r²SCAN run on tetragonal As4Ba2Fe2OTi2 (No. 139) finished: volume = 21 Å³/atom; vs experiment: volume 20.16 Å³/atom (298 K, diffraction)
r²SCAN run on hexagonal tin tantalum sulfide SnTa3S6 (No. 193) finished: volume = 21 Å³/atom
r²SCAN+rVV10 run on monoclinic AuCeSe2SrTe (No. 12) finished: volume = 29 Å³/atom
r²SCAN+rVV10 run on orthorhombic rubidium silver bromide Rb2AgBr3 (No. 62) finished: volume = 34 Å³/atom
r²SCAN run on CaTeO3 (P21) finished: volume = 17 Å³/atom; vs experiment: volume 17.48 Å³/atom (diffraction)
r²SCAN run on cubic ClLi6O5P (No. 216) finished: volume = 11 Å³/atom
r²SCAN+rVV10 run on monoclinic nickel hexathiohypodiphosphate (No. 12) finished: volume = 19 Å³/atom
r²SCAN+U run on CrVF6 (R-3) finished: volume = 12 Å³/atom
r²SCAN run on orthorhombic strontium terbium sulfide SrTb2S4 (No. 62) finished: volume = 25 Å³/atom
r²SCAN run on Rb2NaHoF6 (I4/m) finished: volume = 17 Å³/atom
r²SCAN+rVV10 run on alphaII-oxovanadium(V) phosphate finished: volume = 11 Å³/atom; vs experiment: VO(PO4) (Pnma): volume 11.87 Å³/atom (diffraction)
r²SCAN run on cubic Nb-Ru compound Nb3Ru (No. 223) finished: volume = 17 Å³/atom
r²SCAN+rVV10 run on tetragonal As2Ca2OSr2 (No. 139) finished: volume = 24 Å³/atom
r²SCAN run on Pd(BF4)F (P4/n) finished: volume = 13 Å³/atom
r²SCAN run on Sc3As2Se (Immm) finished: volume = 20 Å³/atom
r²SCAN run on trigonal barium strontium oxide Ba2SrO3 (No. 164) finished: volume = 20 Å³/atom
r²SCAN+U run on orthorhombic BiMn2O6P (No. 62) finished: volume = 13 Å³/atom
r²SCAN run on KSbB2O6 (Cc) finished: volume = 12 Å³/atom; vs experiment: volume 12.15 Å³/atom (293 K, diffraction)
r²SCAN+rVV10 run on TlBiS2 (R-3m) finished: volume = 27 Å³/atom; vs experiment: volume 26.59 Å³/atom (295 K, diffraction)
r²SCAN run on trigonal silver indium gallium oxide Ag2InGaO4 (No. 164) finished: volume = 13 Å³/atom
r²SCAN run on Chevrel-phase Mo6S8Y (No. 148) finished: volume = 18 Å³/atom
r²SCAN+rVV10 run on orthorhombic rubidium mercury sulfide Rb2HgS2 (No. 57) finished: volume = 33 Å³/atom
r²SCAN run on orthorhombic barium strontium oxide Ba3Sr4O7 (No. 71) finished: volume = 19 Å³/atom
r²SCAN run on monoclinic CdCu2S2SiTe2 (No. 5) finished: volume = 23 Å³/atom